First-principles data

When tetragonal RaCdSnTe4 [#82] is calculated with r2SCAN, the net magnetic moment is 0.00 μB per atom.
When cubic Gd2Ti2O7 [#227] is calculated with HSE06, the calculated least direct gap is 4.54 eV and the density is 6.62 g/cm³. In the lab, Gd2Ti2O7 (Fd-3m) shows a band gap of 3.5 eV (cubic pyrochlore) and a density of 6660 kg/m³.
When orthorhombic SrSiO3 [#19] is calculated with r2SCAN, the electronic permittivity by r2SCAN is 2.75.
We ran r2SCAN on orthorhombic LaMnSi2 [#63] and found that its net magnetic moment is 0.00 μB per atom. Experimentally, it has a saturation moment per atom of 0.45 μB (powder, 4.2 K, magnetisation extrapolated to infinite field).
When anhydrite-type NaClO4 is calculated with HSE06, the calculated band gap is 7.89 eV.
We ran r²SCAN+rVV10 on Al2Se3 [Pnma] and found that its density is 3.74 g/cm³, its energy above competing phases is 30 meV/atom and its cohesive energy is 4.08 eV/atom. Experimentally, Al2Se3 (phase not stated) has a cohesive energy of 3.93 eV per atom (heats of formation). Experimentally, Al2Se3 (α) has a density of 3.91 g/cm³.
When trigonal Cd4Zn [#164] is calculated with r2SCAN, the volume is 20.4 Å³ per atom.
We ran r²SCAN linear response on tetragonal KAgNi2F6 [#123] and found that its magnon bandwidth by linear response is 115 meV, its Curie-Weiss temperature by linear response is -424 K, its magnon speed by linear response is 40.3 km/s and its mean-field Néel temperature by linear response is 417 K.
We ran r²SCAN+U on cubic Rb2NaFeF6 [#225] and found that its net magnetic moment is 0.00 μB per atom.
When CaBeF4 [P21/c] is calculated with r2SCAN, the calculated band gap is 8.86 eV.
We ran r²SCAN+rVV10 on CsGaSnTe4 [C2/c] and found that its calculated band gap is 0.61 eV.
When Ge2O3(OH)Cl [P1] is calculated with r²SCAN+D4, the volume is 17.2 Å³ per atom.
When tetragonal SnF2 [#92] is calculated with PBE, the net magnetic moment is 0.00 μB per atom.
We ran spin-polarised G0W0 from HSE06 (with PBE+U's spin-orbit coupling added) on triclinic NiFeO2F [#2] (start: HSE06) and found that its band gap by G0W0 from HSE06 with spin-orbit coupling is 3.69 eV, its splitting of the conduction edge between the spins by G0W0 from HSE06 with spin-orbit coupling is 1.93 eV and its margin from the conduction edge up to the lowest empty d level by G0W0 from HSE06 with spin-orbit coupling is 0.00 eV.
We ran r²SCAN+rVV10 on TcBr3 [R-3] and found that its density is 5.28 g/cm³, its energy above competing phases is 26 meV/atom and its cohesive energy is 3.28 eV/atom.
We ran PBE on orthorhombic CsCaBr2Cl [#62] and found that its calculated band gap is 4.49 eV.
When tetragonal Zr2FeH5 [#87] is calculated with r2SCAN, the volume is 8.7 Å³ per atom.
When hexagonal Zr2Be2S [#187] is calculated with r2SCAN, the volume is 15.4 Å³ per atom.
When tetragonal MnGaSi [#129] is calculated with r2SCAN, the volume is 12.1 Å³ per atom.
When Gd3Sc2Sn3 [P63/mcm] is calculated with r2SCAN, the density is 7.05 g/cm³, the energy above competing phases is 13 meV/atom, the cohesive energy is 4.53 eV/atom and the states at Fermi level is 0.39 per eV per atom.
When tetragonal Y2Pt2SbAs [#115] is calculated with PBE, the density is 9.13 g/cm³, the energy above competing phases is 63 meV/atom, the cohesive energy is 5.35 eV/atom and the states at Fermi level is 0.009 per eV per atom.
When orthorhombic AgNCl [#70] is calculated with r²SCAN+rVV10, the volume is 23.2 Å³ per atom.
When tetragonal CuMnTe2 [#122] is calculated with r²SCAN+rVV10, the calculated band gap is 0.00 eV.
When orthorhombic KAgF3 [#62] is calculated with r2SCAN, the calculated least direct gap is 0.34 eV.
We ran r²SCAN+rVV10 on tetragonal Li2MgBr4 [#121] and found that its formation energy is -1.67 eV per atom.
We ran r²SCAN+rVV10 on double perovskite Cs2BiInCl6 and found that its density is 3.80 g/cm³, its energy above competing phases is 107 meV/atom and its cohesive energy is 3.13 eV/atom.
We ran PBEsol+DMFT at 600 K with J = 0.6 eV and a fixed double counting, paramagnetic on tetragonal CaFeNiAs2 [#119] (j: 0.6, double counting: fixed, kelvin: 600) and found that its paramagnet's gap by DMFT is 0.0 eV, its mass enhancement by DMFT is 2.0, its electronic heat capacity coefficient γ by DMFT, per formula unit is 30.4 mJ/(mol K²), its paramagnet's largest lasting local moment along one axis by DMFT is 1.0 μB and its largest instantaneous local moment along one axis by DMFT is 1.88 μB.
We ran r²SCAN+rVV10 on trigonal K2ThI6 [#162] and found that its volume is 48.2 Å³ per atom.
We ran r²SCAN+U on monoclinic LiMn3O6 [#8] and found that its volume is 9.6 Å³ per atom.
When hexagonal BaPaNbO6 [#188] is calculated with HSE06, the calculated least direct gap is 4.98 eV.
We ran r2SCAN on BiAlO3 [Cm] and found that its density is 7.92 g/cm³, its energy above competing phases is 50 meV/atom and its cohesive energy is 5.13 eV/atom. Experiment gives BiAlO3 (perovskite, R3c) a density of 8.201 g/cm³ (from unit-cell volume).
When tetragonal LuPt2BeSi [#129] is calculated with r2SCAN, the formation energy is -0.99 eV per atom.